Simulation summary

| Crystal | Space group | System | measured | Method | Remark | Magnetization M [μB per atom] |
|---|---|---|---|---|---|---|
| Gd2MoO2 | I4/mmm | +1% uniaxial strain along [001] | - | r2SCAN-L | - | 3.58 |
| Sm2CrMoO8 | I-4m2 | - | - | HSE06 | - | 1.00 |
| Ba2CoPtN | P4/mmm | at 2 GPa | - | PBEsol | - | 0.00 |
| Gd6CoTe2 | P-62m | -3% uniaxial strain along [0001] | - | PBEsol | - | 4.95 |
| Pr2Ti2O5S2 | I4/mmm | - | - | PBEsol | - | 0.36 |
| CdCr2VO6 | R3 | R3 order with 100% unlike pairs | - | r2SCAN+rVV10 | - | 0.70 |
| FeSi | P6/mmm | - | FeSi (phase not stated): saturation moment per atom 0.1 μB (5 K, disordered alloy, per Fe atom, magnetisation measurements) | TM | - | 0.61 |
| UFeSe3 | Cmcm | - | - | r2SCAN | - | 0.80 |
| Na2BaMnP2O8 | P-3m1 | - | - | HSE06 | - | 0.36 |
| CuCr2S4 | I41/amd | -1% biaxial strain in the (001) plane | unstrained CuCr2S4 (normal spinel, Fd-3m): saturation moment per atom 0.654 μB | optB88-vdW | - | 0.72 |
| InSnCrF6 | P3 | - | - | HSE06 | - | 0.33 |
| NiFe | Pm-3m | - | Fe0.5Ni0.5 (alloy, Fm-3m): saturation moment per atom 1.65 μB (magnetisation) | r2SCAN | - | 1.87 |
| ZrNi4Sb | F-43m | -1.2% biaxial strain in the (001) plane | - | SOGGA | - | 0.16 |
| Fe5Si | P4/mmm | - | - | LDA (VWN) | - | 1.75 |
| TiNiSi-type MnCoSi | - | +2% biaxial strain in the (001) plane | - | AM05+SOC | - | 1.12 |
| PdCo2PtIn2 | P3m1 | - | - | r2SCAN+rVV10 | doubtful: the cells may differ in a second way, such as a distortion that only some of them made, so their differences needn't come from the stated change | 0.60 |